DFT results

Crystal, Space group, System, Theory, Remark, Result, observed
LiMgSc8Cu2Zn4, P2/m, -, r²SCAN, -, mean distance d_avg of the 8 nearest atoms from the Cu site 2.832 Å, -
NiGe2, C2/m, -, r²SCAN, -, mean distance d_avg of the 11 nearest atoms from the Ni site 2.728 Å, -
NaLi3PtO4, #1, "Cm configuration, 54% heteroatomic pairs", r²SCAN, -, calculated density 5.210 g/cm^3; average nearest-neighbor distance 1.941 Å, -
LiLa2FeO6, #148, -3% (11-20) biaxial strain, GGA-PBEsol, not the ground state, net spin moment 0.30 μB per atom, -
tin monophosphide (SnP), #166, -, r²SCAN+D3(BJ), -, calculated density 4.646 g/cm^3; average nearest-neighbor distance 2.531 Å; a-axis lattice constant 3.920 Å; cell length c 24.12 Å; mean distance d_avg of the 4 nearest atoms from the Sn site 2.609 Å, "SnP (GeP type, tetragonal, I4mm): density 5.68 g/cm³ (high-pressure phase quenched to ambient, powder X-ray diffraction)"
TiNiO3, #161, -, PBEsol+SOC, not the ground state, net spin moment 0.40 μB per atom, "TiNiO3 (R-3): saturation moment per atom 0.446 μB (in a saturating field, 1.5 K, pulsed-field magnetisation)"
Ti2V2C3, R3m, at 3 GPa, LAK, -, calculated band-gap energy 0.00 eV, -
Lu2Ni2O7, #227, -, GGA-PBEsol, -, C44 121.3 GPa; isotropic aggregate V_S 3.661 km s⁻¹; Debye characteristic temperature from elastic data 558.3 K, -